Computed values

Ag2CdSe4Si (I-42m, No. 121) / rev-vdW-DF2 / theoretical energy gap: 0.25 eV
ZrTa2W3 (P2/m) / HSE / theoretical energy gap: 0.00 eV
InS4Sb (I-4, No. 82) / PBEsol+D3(BJ) / theoretical energy gap: 1.78 eV
Co2RhAl (P4/mmm) / GGA-PBEsol / theoretical energy gap: 0.00 eV
CdSSe3Sn3 (R3m, No. 160) / r2SCAN+SOC / theoretical energy gap: 0.18 eV
BaPtSnSi2 (I4mm) / HSE12s / theoretical energy gap: 0.00 eV
Hg2BC2 (I4/mmm) / HSE / theoretical energy gap: 0.00 eV
In5P2AsN2 (R3m) / BLYP / theoretical energy gap: 0.00 eV
AsBeGeP (I212121, No. 24) / DD-r2SCANH / theoretical energy gap: 1.36 eV
Ta2WO8 (Cm), +1.5% biaxial strain in the (001) plane / HSE / theoretical energy gap: 2.75 eV
Cr2FePd2 (Cmcm) / GGA-PBEsol / theoretical energy gap: 0.00 eV
LiNaRaSe4Sn (I-4, No. 82), +2.4% [001] uniaxial strain / r²SCAN / theoretical energy gap: 2.41 eV
Hf2SSe3 (P-1) / CAM-B3LYP / theoretical energy gap: 3.71 eV; vs expt.: Hf2SSe3 (alloy, P-3m1): band gap = 1.35 eV (300 K, optical absorption edge)
ordered GaP0.5Sb0.5 (R3m, No. 160), +1.2% isotropic strain within the (0001) plane / HSE / theoretical energy gap: 0.23 eV
MgTe (F-43m, No. 216), -3.6% [001] uniaxial strain, lateral dimensions fixed / HSE / theoretical energy gap: 3.35 eV; vs expt.: unstrained MgTe (F-43m): band gap = 3.5 eV (quoted in the Experimental column of Table 1)
Hg3Pt2Sr (P6/mmm, No. 191), +2.25% shear deformation between [0001] and [11-20] / HSE / theoretical energy gap: 0.00 eV